Calculations on beta-tridymite SiO2 [P63/mmc] with RPBE yield a calculated minimum direct band gap of 5.435 eV. In experiments on SiO2 (P42/mnm), the optical gap is 8.75 eV (single crystal, 290 K, optical absorption threshold).

With PBE, we obtain for PbCaSn2O6 [P4/mmm] a calculated minimum direct band gap of 2.135 eV.

With PBE0, we obtain for tetragonal PbTiO3 [P4mm] (+2% biaxial strain in the (110) plane, other dimensions held) a calculated minimum direct band gap of 4.658 eV.

With SCAN, we obtain for WMoO6 [P4/mmm] (at 7.5 GPa) a calculated minimum direct band gap of 0.542 eV.